DFT results

## LiAlSnS4 (I-4)
DFT-PBEsol results
average electron effective mass: 0.43 m₀

## ZrGa2In (P4/mmm)
MS-B86bl results
N(E) within ~0.2 eV of E_F: 0.442 states/eV per atom

## InGa3Al2P6 (Cm)
optB86b-vdW results
computed energy gap: 1.47 eV

## zinc-blende ZnS (F-43m), +0.5% biaxial strain in the (111) plane
DFT-r2SCAN results
average volume per atom: 19.7 A^3/atom
measured: unstrained ZnS (F-43m): volume 20.51 Å³/atom (diffraction)

## VMoO5 (P4/n)
BEEF-vdW results
remark: doubtful: it relaxed to a cell whose proportions differ from the given one's by over 8%
average volume per atom: 15.2 A^3/atom
measured: volume 13.30 Å³/atom (diffraction)

## chalcopyrite MgSiAs2
DFT-PBEsol results
G_Hill: 26.99 GPa
Young's modulus E in the Hill approximation: 70.79 GPa
elastic tensor component C11: 99.42 GPa
elastic tensor component C12: 45.86 GPa
elastic tensor component C13: 53.19 GPa

## Ca2Ti2SnSiO10 (C2)
DFT-PBEsol results
average electron effective mass: 0.98 m₀

## baddeleyite-type TaNO
DFT-r2SCAN results
minimum first-shell distance around O: 2.008 Å
longest O bond length in the first coordination shell: 2.161 Å

## MgZnCdSe2Te (P1)
vdW-DF-cx results
average electron effective mass: 0.12 m₀

## V5Mo (P-3m1), ε_biax = +2.4% in the (0001) plane
DFT-PBEsol results
remark: without LO-TO splitting
highest phonon wavenumber at q = 0 (without LO–TO splitting): 287 1/cm

## NbPt2Ni (I-4m2)
DFT-PBEsol results
orientation-averaged ρλ product: 12.62 10⁻¹⁶ Ω m²
bulk resistivity × MFP, basal plane: 12.07 10⁻¹⁶ Ω m²
ρλ product along [001]: 13.88 10⁻¹⁶ Ω m²
Poisson's ratio (Voigt–Reuss–Hill average): 0.326
speed of sound (longitudinal, polycrystalline): 5.078 km/s
S-wave velocity of the polycrystalline material: 2.579 km/s

## Pt6AuAs (Fm-3m)
HISS results
bulk modulus K: 239 GPa

## TiMnPb (P6_3/mmc)
MACE-MPA-0 (machine-learned potential) results
bulk modulus K: 86 GPa

## OsB (P-6m2)
DFT-PBEsol results
average volume per atom: 10.2 A^3/atom

## MnZn2CoSe4 (P-42m)
HSE03 results
average volume per atom: 24.3 A^3/atom

## In3GaAsSb3 (R3m)
DFT-HSE06 results
computed energy gap: 0.00 eV

## TiPdAu (I4mm), ε_biax = -0.5% in the (110) plane
DFT-r2SCAN results
N(E) within ~0.2 eV of E_F: 0.458 states/eV per atom
average electron speed at the Fermi level: 4.090 10⁵ m/s
energy difference ΔE with respect to the unstrained lattice: 0.907 meV per atom
mean in-plane normal stress in the tension-positive convention: -1.897 GPa

## TaPd (P4/nmm)
RPA@r2SCAN results
E_form: -0.39 eV/atom

## CaAgMgSi2 (I-4m2), on the lattice of CaAgZnSi2
SCAN results
N(E) within ~0.2 eV of E_F: 0.183 states/eV per atom

## Sc2GaAlN4 (P4/mmm), at 3 GPa
DFT-PBEsol results
remark: without LO-TO splitting
highest phonon wavenumber at q = 0 (without LO–TO splitting): 734 1/cm

## In8P3As4Sb (Pm)
DFT-r2SCAN results
average volume per atom: 28.2 A^3/atom

## Ga8NP7 (P-4m2)
HSE12 results
computed energy gap: 1.71 eV

## Cd2Zr3O8 (C2/m), -0.8% uniaxial strain along [001]
PET-MAD-S 1.6 (machine-learned potential) results
average volume per atom: 14.1 A^3/atom

## Rb2MgSiSe4 (I-42m), in the unit cell of Rb2MgSiS4
DD-RSH-CAM results
computed min. direct gap: 4.603 eV

## Cs2SeI4 (I4/mmm), ε_biax = -1.2% in the (001) plane
DFT-PBEsol results
computed energy gap: 1.46 eV

## Ba3Sc4O9 (R-3)
DFT-HSE06 results
computed min. direct gap: 5.343 eV

## Ba2PdO3 (Immm)
PET-MAD-S 1.6 (machine-learned potential) results
average volume per atom: 17.5 A^3/atom
measured: volume 17.39 Å³/atom (diffraction)

## LaInAlGe2 (P3m1)
MS0 results
N(E) within ~0.2 eV of E_F: 0.371 states/eV per atom

## V3Ir5 (Amm2)
DFT-r2SCAN results
lattice parameter a: 4.331 Å
lattice parameter b: 5.433 Å
c-axis lattice parameter: 9.328 Å
density: 16.86 g/cm^3
average nearest-neighbor distance: 2.640 Å

## GaAlIn3BAs6 (Cm)
r2SCAN+D3(BJ) results
remark: doubtful: the gap is so narrow that the bands may be inverted
orientationally averaged effective hole mass (harmonic average): 0.106 m₀

## Ta2CoAl3 (R-3m), ε_[11-20] = +1%, uniaxial
DFT-r2SCAN results
computed energy gap: 0.00 eV

## BaBeGeO4 (Cm)
DFT-r2SCAN results
avg. NN distance at the Ge site (4 neighbors): 1.748 Å